Computed values

Compound	Space group	Case	Method	Remark	Result	experimental value
WMoTe<sub>4</sub>	-	isolated sheet, biaxial strain ε<sub>∥</sub> = -1.5%	DFT-PBEsol	-	workfunction 4.36 eV	-
Y2Sc2AlN5	C2/m	-	DFT-PBE	-	formation energy from the elements -1.79 eV atom⁻¹	-
HfTiN2	P4/mmm	-1.6% uniaxial strain along [110]	DFT-PBEsol	-	unit-cell edge length a 3.073 Å; lattice parameter c 4.376 Å; density ρ 10.22 g/cm^3; average nearest-neighbor distance 2.153 Å; shortest N–neighbor distance in the first coordination shell 2.153 Å; longest N bond length in the first coordination shell 2.193 Å	-
Al<sub>2</sub>SeS	R3m	-	PBE+D3(BJ)	-	unit-cell edge length a 3.637 Å; lattice parameter c 47.96 Å; density ρ 2.993 g/cm^3; average nearest-neighbor distance 2.382 Å; shortest Al–neighbor distance in the first coordination shell 2.337 Å; longest Al bond length in the first coordination shell 2.570 Å	-
ferruccite (NaBF<sub>4</sub>)	Cmcm	-0.5% (100) biaxial strain	SevenNet-0+D3(BJ) (machine-learned potential)	-	volume 11.9 Å3/atom	unstrained NaBF4 (Cmcm): volume = 12.11 Å³/atom (diffraction)
Sc<sub>5</sub>InN<sub>6</sub>	P2/m	-	DFT (r2SCAN)	without LO-TO splitting	highest phonon wavenumber at q = 0 (without LO–TO splitting) 653 cm^-1	-
MgZnCl<sub>4</sub>	I4<sub>1</sub>/amd	-	HSE06@PBE	-	theoretical energy gap 2.84 eV	-
W<sub>4</sub>Se<sub>7</sub>Te	P3m1	-	PBE0@PBE	-	theoretical E<sub>g</sub> (direct) 2.459 eV	-
Sr<sub>2</sub>TiNbO<sub>6</sub>	P4/mmm	+2.4% (100) biaxial strain	DFT (LDA)	-	mean density of states in a window of roughly ±0.2 eV centred on E<sub>F</sub> 0.220 states/eV per atom	-
In<sub>2</sub>GaAlN<sub>4</sub>	Pc	+0.8% (001) biaxial strain	HSE06@PBE	-	theoretical E<sub>g</sub> (direct) 1.903 eV	-
ScAlN<sub>2</sub>	P4/mmm	+1.6% (100) biaxial strain	PET-OMAD-S+D3(BJ) (machine-learned potential)	-	volume 9.9 Å3/atom	-
Er3Ho9Mn2Bi4	Pm	-	DFT-PBE	-	formation energy from the elements -0.40 eV atom⁻¹	-
Pb2ZrHfO6	Pmm2	+0.8% uniaxial strain along [001]	DFT-PBE	-	unit-cell edge length a 4.146 Å; unit-cell parameter b 8.296 Å; lattice parameter c 4.299 Å; density ρ 8.760 g/cm^3; average nearest-neighbor distance 2.147 Å; shortest O–neighbor distance in the first coordination shell 1.982 Å	-
Bi<sub>5</sub>SbSe<sub>6</sub>	P3m1	-	GFN1-xTB (tight binding)	-	volume 26.0 Å3/atom	-
HfZrTi<sub>2</sub>Se<sub>8</sub>	Pmm2	-	CHGNet 0.3.0 (machine-learned potential)	-	volume 24.7 Å3/atom	-
TiCuAl<sub>2</sub>	Imm2	[010] axis strained uniaxially by +1.5%	SevenNet-0 (machine-learned potential)	-	volume 15.0 Å3/atom	-
In<sub>3</sub>PAsSb	Cm	-3.6% (001) biaxial strain	DFT (r2SCAN)	-	ΔE vs. the undeformed cell 23.01 meV per atom; mean in-plane stress σ<sub>∥</sub> (positive = tensile) -3.561 GPa	-
HfWO4	Pmn21	-	WC	-	volume 11.8 Å3/atom	-
Cd<sub>2</sub>HgZnSe<sub>4</sub>	Cm	-	PET-OMat-S (machine-learned potential)	-	formation energy from the elements -0.45 eV atom⁻¹	-
WAl<sub>12</sub>	Im-3	-	DFT-PBEsol	-	density ρ 3.933 g/cm^3; average nearest-neighbor distance 2.717 Å; unit-cell edge length a 7.540 Å; average W-site bond length (12 nearest neighbors) 2.717 Å	density = 3.88 g/cm³ (cubic), a = 7.58 Å (WAl12 type)
In2Ga3Sb5	R3m	+1% biaxial strain in the (0001) plane	DFT-PBE	-	strain component in the direction normal to (0001) -0.554 %	-
ReTe<sub>2</sub>	-	isolated sheet	DFT (LDA)	without LO-TO splitting	highest phonon wavenumber at q = 0 (without LO–TO splitting) 227 cm^-1	-
La<sub>5</sub>Pb<sub>3</sub>Cl	P6<sub>3</sub>/mcm	-	PET-OMat-S (machine-learned potential)	-	volume 31.9 Å3/atom	-
t-ZrO<sub>2</sub>	-	+1.5% (110) biaxial strain	DFT-PBE	-	strain component in the direction normal to (110) -0.616 %	-
In2AsSb	R3m	+1% uniaxial strain along [1-100]	DFT-PBEsol	-	mean ε<sub>trans</sub> -0.324 %	-
WMo<sub>2</sub>Ni<sub>2</sub>	C2/m	[100] axis strained uniaxially by +1%	DFT-PBE	-	unit-cell edge length a 8.893 Å; unit-cell parameter b 2.629 Å; lattice parameter c 6.680 Å; density ρ 11.70 g/cm^3; average nearest-neighbor distance 2.614 Å; shortest Mo–neighbor distance in the first coordination shell 2.610 Å	-
Al<sub>8</sub>P<sub>7</sub>As	R3m	-1.5% (0001) biaxial strain	DFT-PBE	-	direction-averaged hole mass m<sub>h</sub> (harmonic mean) 0.395 m₀; ΔE vs. the undeformed cell 5.588 meV per atom; mean in-plane stress σ<sub>∥</sub> (positive = tensile) -2.825 GPa	-
Au2NiAg	F-43m	-	DFT-PBE	-	formation energy from the elements 0.13 eV atom⁻¹	-
SrCo<sub>2</sub>P<sub>2</sub>	I4/mmm	-	DFT-PBEsol	-	magnetization M 0.13 μB per atom	-
TiSiGe	C2/m	-	WC	-	theoretical energy gap 0.00 eV	-
Ta<sub>3</sub>SbN<sub>4</sub>O<sub>4</sub>	Cm	-	HSE06@PBE	-	theoretical E<sub>g</sub> (direct) 3.708 eV	-
Ge<sub>2</sub>PBr	-	isolated sheet	HSEsol	-	ionization potential 5.75 eV	-